- Ru2SiGe [P21], on the lattice of Fe2SiGe: QSGW (remark: doubtful) calculated direct band gap 0.581 eV [experiment: unstrained RuSi0.5Ge0.5 (alloy, P213): band gap 0.2 eV (electrical transport)]